crystal & symmetry & system & method & remark & result & experiment \\
\hline
Ir$_{2}$TmP$_{2}$ & P4/nmm, tetragonal & - & r2SCAN & - & energy of formation -1.1 eV/atom & - \\
B2 GaRu & - & - & r2SCAN & - & density 10.52 g/cm³; cohesive energy 4.89 eV/atom; states at Fermi level 0.877 per eV per atom & - \\
GaSb, doped with 10^18.4 cm⁻³ Be, grown at 450 °C with anion share 0.7 & - & - & r²SCAN & an upper limit & log10 of the compensating charge per cm³ 12 & - \\
LiPt3B & P-62m & - & r2SCAN & - & energy of formation -0.4 eV/atom & - \\
Y2S3 & R-3c & - & HSE06 & - & theoretical least direct gap 3.70 eV & Y2S3 (monoclinic, P21/m): band gap 2.58 eV \\
Y2TeS2 & C2/c & P on S's site & the study of a defect (r²SCAN+rVV10, against HSE06's band edges) & - & defect's formation energy in mid-gap, under the growth that favours it 1.02 eV & - \\
IrOsCaSi$_{2}$ & I-4m2, tetragonal & - & r2SCAN & - & net moment 0.0 μB/atom & - \\
Mo2O4(P2O7) & P21/m & - & HSE06 & - & theoretical band gap 3.6 eV & - \\
TlBO2 & Cmc21 & - & HSE06 & - & theoretical band gap 3.8 eV & - \\
beta-SrCN2 & R-3m & - & r2SCAN & - & volume 17 Å³/atom & volume 17.12 Å³/atom (293 K, diffraction) \\
B20 RuGe & P2$_{1}$3, cubic & (100) surface & r²SCAN+rVV10 & - & surface energy 2.1 J/m2 & - \\
NiMgTb & Cmcm, orthorhombic & - & PBEsol & - & energy of formation -0.3 eV/atom & - \\
AlOCl & Pmmn & (001) surface & HSE06, with the vacuum from r²SCAN+rVV10 & - & ionisation energy by HSE06 8.83 eV; electron affinity by HSE06 1.42 eV & - \\
Pb$_{2}$OS & C2/m, monoclinic & - & r²SCAN+rVV10 & - & volume 24 Å³/atom & - \\
Ga$_{3}$Rh$_{3}$Ge$_{4}$ & I-42m, tetragonal & - & r2SCAN & - & density 8.22 g/cm³; energy above competing phases 48 meV/atom; cohesive energy 4.44 eV/atom; states at Fermi level 0.21 per eV per atom & - \\
Cu2Zn2O3 & C2 & - & HSE06 & - & theoretical band gap 2.0 eV & - \\
C1 Ho1 Ru3 & Pm$\bar{3}$m, no. 221 & - & r2SCAN & 4f moments left out & net moment 0.0 μB/atom & - \\
RuMg$_{2}$Nd & Cmcm, orthorhombic & - & r2SCAN & - & density 5.49 g/cm³; energy above competing phases 42 meV/atom; states at Fermi level 0.61 per eV per atom & - \\
silicon dimer terminated by HO– (left) and –H (right) at a strain of −1% & - & - & PBE & - & strain and crowding energy 0.02 eV per dimer; ionisation energy 4.35 eV & - \\
BiLi$_{7}$O$_{2}$ & Fd-3m, cubic & - & r2SCAN & - & net moment 0.0 μB/atom & - \\
Au$_{2}$PtBa$_{2}$Cs & Cmcm, orthorhombic & - & PBE & - & volume 35 Å³/atom & - \\
GdBrCl2 & C2/m & - & r²SCAN+rVV10 & - & volume 32 Å³/atom & - \\
emplectite (CuBiS$_{2}$) & - & - & r2SCAN & - & volume 22 Å³/atom & volume 21.81 Å³/atom (diffraction) \\
alpha-CsPbI3 & Pm-3m & - & HSE06 & - & theoretical least direct gap 1.76 eV & - \\